* rhombohedral Te (R-3): r²SCAN (remark: without LO-TO splitting) maximum zone-center phonon frequency (no LO-TO splitting) 138 1/cm; vs experiment: Te (trigonal, P3121): highest zone-centre phonon 140 cm⁻¹ (300 K, Raman scattering)